First-principles data

r²SCAN gives AuCu3-type ThSn3 a formation enthalpy of -0.42 eV per atom.

r2SCAN with independent particles and HSE06's gap, at 589 nm predicts that CsF3 (Cmcm) has a birefringence Δn at 589 nm for a photon energy below the direct gap of 0.898 and a n at 589 nm (for ħω < direct E_g) of 1.84.

r2SCAN+rVV10 predicts that K2BaBr4 (I-42d) has a hydrostatic piezoelectric charge coefficient of 0.0 pC/N, a maximum shear piezoelectric coefficient of 8.3 pC/N and a maximum thickness-shear electromechanical coupling coefficient k² of 0.9 %.

r²SCAN predicts that Pb3P4O13 (P-1) has a cell volume per atom of 13.9 A^3/atom. Experiment gives Pb3P4O13 (P-1) a volume of 13.81 Å³/atom (diffraction).

r2SCAN+rVV10 predicts that Ag3AuSe2 (I4132) has a crystallographic density D_x of 9.16 g/cm³, a decomposition energy (negative if stable) of -17 meV atom⁻¹ and a cohesive energy of 3.25 eV per atom. Measurements on it find a density of 9.1 g/cm³ (fischesserite, X-ray density).

r²SCAN predicts that CsKNb2O6 (R3m) has a magnetic moment per atom of 0.00 μ_B/atom.

r2SCAN+rVV10 predicts that CsCa(N3)Cl2 (P2/m) has a maximum zone-center phonon frequency without the nonanalytic correction of 2147 cm⁻¹, a Raman shift of the strongest line from 120 to 400 cm⁻¹ of 135 cm⁻¹, a Raman scattering efficiency of the strongest peak in the 120–400 cm⁻¹ range of 237.7 10⁻⁹ per cm and steradian, a combined scattering efficiency of all Raman peaks from 120 to 400 cm⁻¹ (longitudinal optical phonons omitted) of 350.9 10⁻⁹ per cm and steradian and a peak area of the strongest Raman mode in the 120–400 cm⁻¹ region normalized to the area of the entire spectrum of 60 %.

r²SCAN predicts that Ce2N2Te (I4/mmm) (temperature: 300) has a lattice thermal conductivity along the most conductive direction at 300 K (BTE, r2SCAN) of 10.96 W m⁻¹ K⁻¹, a minimum principal component of κ_ph(300 K) from the BTE at the r²SCAN level of 3.04 W m⁻¹ K⁻¹, a lattice thermal conductivity anisotropy ratio κ_max/κ_min at 300 K (BTE, r2SCAN) of 3.61, a directionally averaged lattice thermal conductivity κ_l at 300 K for a monoisotopic composition (Peierls–Boltzmann equation, r2SCAN) of 8.46 W m⁻¹ K⁻¹, an average frequency-normalised phonon linewidth at 300 K (Boltzmann transport, r2SCAN) of 1.5 % and a fractional contribution of intermode tunnelling to κ_ph at T = 300 K from the phonon Boltzmann equation in r2SCAN of 1 %.

r2SCAN, averaged at 300 K gives Pb2OIF (Cmme) an avg. m_h* of 1.517 m_e.

r2SCAN+rVV10 predicts that BaTiSi3O9 (P6_3) has a cell volume per atom of 14.0 A^3/atom. When BaTiSi3O9 (P-6c2) is measured, the volume is 13.31 Å³/atom (diffraction).

r²SCAN gives AgTaSiO5 (Cc) a magnetic moment per atom of 0.00 μ_B/atom.

HSE predicts that MgAuScS3 (P3m1) has a computed minimum direct band gap of 3.15 eV.

HSE gives calcite-type GaBO3 (R-3c) a high-frequency relative permittivity of 3.35, a min. optical phonon freq. (Γ point) of 220 cm⁻¹ and a max. Gamma-point phonon frequency (incl. LO/TO splitting) of 1444 cm⁻¹.

r2SCAN+rVV10 gives Sn2TeCl2 (R-3m) a m_h* along the heaviest direction of 1.01 m_e, a VB1–VB2 splitting at the VBM of 0.98 eV, a smallest vertical gap to the next band up among states near the conduction band edge of 0.64 eV, a minimum VB1–VB2 splitting over states near the VBM of 0.88 eV, a magnitude of the exchange splitting of the conduction band edge of 0.00 eV and an energy separation between the VBM and the opposite-spin valence band edge of 0.00 eV.

r²SCAN predicts that KSrSb2O6 (Fm-3m) has a formation enthalpy of -1.96 eV per atom.

HSE gives CuBSeS (I2_12_12_1) a computed band gap of 2.58 eV.